First-principles data

When RuCo2Cu (C2/m) (+3.6% uniaxial strain along [010]) is calculated with PBEsol (remark: not the ground state), the volume is 11.5 Å³ per atom.

When Hf2Ni2Sn (P4/mbm) is calculated with SevenNet-0 (machine-learned potential), the volume is 16.9 Å³ per atom.

When a 2D form of NaNbCl6 (+3% biaxial strain in its plane) is calculated with r2SCAN+D3(BJ)-ATM, the electron affinity is 5.42 eV.

When ordered Sn0.125Ge0.875 (Cm) (+4.5% shear strain between [010] and [100]) is calculated with GFN1-xTB (tight binding), the density of states within about 0.2 eV of the Fermi level is 0.038 states/eV per atom, the energy relative to the unstrained cell is 4.390 meV/atom and the shear stress is 1.215 GPa.

We ran optB88-vdW on rock salt KCl and found that its volume is 30.5 Å³ per atom. In experiments on KCl (Fm-3m), the volume is 31.08 Å³/atom (298 K, diffraction).

We ran LDA on Co9PtNi2 (P4/mmm) (+1.5% biaxial strain in the (001) plane) and found that its magnetic moment is 1.34 μB per atom.

When Zn4GeSiO8 (I-4) is calculated with PBEsol (remark: doubtful), the hole mass (harmonic mean over directions) is 2.801 m_e.

When PtNiGe2 (P2_1/m) (-1% biaxial strain in the (001) plane) is calculated with PBE, the volume is 15.2 Å³ per atom.

We ran PBE on Ge2CSe6 (C222) and found that its volume is 31.0 Å³ per atom.

We ran PBE on Ba2Pd7Hg3O14 (C2/m) (+1.2% uniaxial strain along [001]) and found that its volume is 14.6 Å³ per atom. When unstrained Ba2Pd7Hg3O14 (C2/m) is measured, the volume is 13.79 Å³/atom (diffraction).

We ran PET-MAD-S 1.6 (machine-learned potential) on CuCl (I4_1/amd) (+1.6% uniaxial strain along [100]) and found that its volume is 20.9 Å³ per atom. Experimentally, unstrained CuCl (P63mc) has a volume of 21.25 Å³/atom (diffraction).

When RuCoNiSi6 (P3m1) (+1.5% biaxial strain in the (0001) plane) is calculated with LDA, the density of states within about 0.2 eV of the Fermi level is 0.385 states/eV per atom.

We ran r2SCAN on MgCd2ZnSe4 (P1) and found that its formation energy is -0.94 eV per atom.

We ran PBEsol on CoAu2CdZn4 (R-3m) and found that its density is 11.62 g/cm³, its mean distance to the nearest neighbour is 2.567 Å, its lattice constant a is 4.341 Å, its lattice constant c is 21.73 Å and its mean distance from the Co site to its 8 nearest neighbours is 2.589 Å.

We ran LDA on TaSi (P6_3/mmc) (at 4.5 GPa) and found that its density of states within about 0.2 eV of the Fermi level is 0.796 states/eV per atom.

When tetragonal PbTiO3 (P4mm) (+1% biaxial strain in the (001) plane) is calculated with r2SCAN, the static dielectric constant is 50.4. In experiments on unstrained PbTiO3 (P4mm), the static permittivity is 200 (ceramic, approximate).

We ran GFN1-xTB (tight binding) on a 2D form of ordered W0.25Mo0.75S2 (+4.5% uniaxial strain along a shortest lattice vector) and found that its hole mass (harmonic mean over directions) is 1.046 m_e, its energy relative to the unstrained cell is 14.97 meV/atom and its uniaxial stress, positive in tension is 3.303 N/m.

When a 2D form of Bi2Te2Se (on the lattice of Bi2Te2S) is calculated with PBE+D3 (remark: doubtful), the electron affinity is 4.28 eV.

When Sn2FeTaO6 (Fm-3m) is calculated with WC (remark: not the ground state; doubtful: so small a gap may close between the k-points), the computed band gap is 0.10 eV.

We ran PBE on PtPdFe2 (P4mm) and found that its density of states within about 0.2 eV of the Fermi level is 0.763 states/eV per atom, its mean Fermi velocity is 3.613 10⁵ m/s, its spin polarisation near the Fermi level is -50.56 %, its largest spin moment on one atom is 2.895 μB, its Drude plasma energy (mean over directions) is 5.864 eV and its Drude plasma energy (in the basal plane) is 6.399 eV.

We ran MACE-MPA-0 (machine-learned potential) on ordered ZnS0.8Se0.2 (R3m) and found that its bulk modulus is 66 GPa.

We ran GFN1-xTB (tight binding) on Ga6PAs5 (Cm) and found that its volume is 23.8 Å³ per atom.

We ran r2SCAN on Ag2Y (Fd-3m) and found that its volume is 21.4 Å³ per atom.

We ran MACE-MPA-0 (machine-learned potential) on CSi7 (Pm) and found that its formation energy is 0.16 eV per atom.